DFT results

ZrTi₃Se₆Te₂ [P3m1]; r2SCAN+rVV10; mean atomic volume: 24.4 Å^3/atom
Ti₂Nb₃MoC₄ [P3m1]; r²SCAN; density of states N(E) averaged over approximately EF ± 0.2 eV: 0.719 states/eV per atom
GeIn₄STe₆ [P3̄m1]; LDA (remark: doubtful: it includes the strain energy of another functional's geometry); E_f: -0.22 eV atom⁻¹
galena (lead monosulfide), under biaxial strain of +0.5% in the (110) plane; AM05 (remark: without LO-TO splitting); maximum zone-center phonon frequency (no LO-TO splitting): 84 cm^-1; vs expt.: unstrained PbS (Fm-3m): highest zone-centre phonon 65.04 cm⁻¹ (300 K, zone-centre TO phonon)
Co6BGa2 [P-62m], no spin; MS-B86bl; density of states N(E) averaged over approximately EF ± 0.2 eV: 1.645 states/eV per atom
HfZrWSe6 [P312]; OFR2; density of states N(E) averaged over approximately EF ± 0.2 eV: 0.622 states/eV per atom
U₂NiZnSn₂ [P6̄m2], under biaxial strain of +3% in the (0001) plane; r²SCAN; mean atomic volume: 20.9 Å^3/atom
Nb₁₁W [Immm], +1.5% [010] uniaxial strain; r²SCAN; density of states N(E) averaged over approximately EF ± 0.4 eV: 1.277 states/eV per atom; ΔE vs. the undeformed cell: 0.581 meV per atom; uniaxial stress (tension positive): 0.643 GPa